Calculated properties

Compound, Symmetry, Functional, Remark, Bulk over shear modulus, Longitudinal sound speed [km/s], Transverse sound speed [km/s], Mean sound speed [km/s], Debye temperature [K], Minimum lattice thermal conductivity [W/(m K)], measured
TmHg3, P63/mmc, DFT-r2SCAN, "metallic, and in good metals electrons carry most of the heat", 4.29, 2.60, 1.10, 1.24, 130, 0.33, -
Sn2ClF3, P2_13, DFT-r2SCAN, -, 2.37, 2.69, 1.40, 1.56, 171, 0.41, -
UVSe3, Pnma, DFT-r2SCAN, -, 2.03, 3.99, 2.18, 2.43, 255, 0.58, -
CuZrF6·4H2O, P21/c, r2SCAN+rVV10, -, 1.42, 3.86, 2.33, 2.57, 359, 1.0, -
YMn2Ga2C, P4/mmm, DFT-r2SCAN, "metallic, and in good metals electrons carry most of the heat", 1.50, 5.81, 3.45, 3.82, 461, 1.2, -
BaSr2Ge3S9, P-1, r2SCAN+rVV10, -, 1.55, 3.88, 2.28, 2.53, 255, 0.54, -
Zr2Pd9Ag, P4/mmm, DFT-r2SCAN, "metallic, and in good metals electrons carry most of the heat", 2.58, 4.87, 2.46, 2.76, 327, 0.86, -
Ba3LaScS6, R-3c, r2SCAN+rVV10, -, 1.65, 4.73, 2.74, 3.04, 301, 0.63, -
1T'-WTe2, P2_1/m, r2SCAN+rVV10, "metallic, and in good metals electrons carry most of the heat", 2.27, 2.70, 1.42, 1.59, 159, 0.35, WTe2 (Pmn21): Debye temperature 134 K (from the heat capacity)
LaCo6Sn6, P6/mmm, DFT-r2SCAN, "metallic, and in good metals electrons carry most of the heat", 1.75, 4.64, 2.64, 2.94, 338, 0.82, -
TaCu2Au3, P4/mmm, DFT-r2SCAN, "metallic, and in good metals electrons carry most of the heat", 3.97, 3.79, 1.64, 1.86, 222, 0.63, -
Ca2Pt2In3Ga, Cm, DFT-r2SCAN, "metallic, and in good metals electrons carry most of the heat", 2.23, 3.76, 1.99, 2.23, 237, 0.55, -
TiTaWRh, P4mm, DFT-r2SCAN, "metallic, and in good metals electrons carry most of the heat", 3.38, 4.84, 2.23, 2.51, 298, 0.82, -
Sr5As3F, I4/mcm, r2SCAN+rVV10, -, 1.60, 4.19, 2.45, 2.71, 265, 0.54, -
(NH4)2Zn2P6O18·8H2O, P-1, r2SCAN+rVV10, -, 2.36, 5.14, 2.67, 2.99, 424, 1.3, -
Sb3As2, R-3m, r2SCAN+rVV10, "metallic, and in good metals electrons carry most of the heat", 2.15, 4.16, 2.23, 2.49, 253, 0.56, -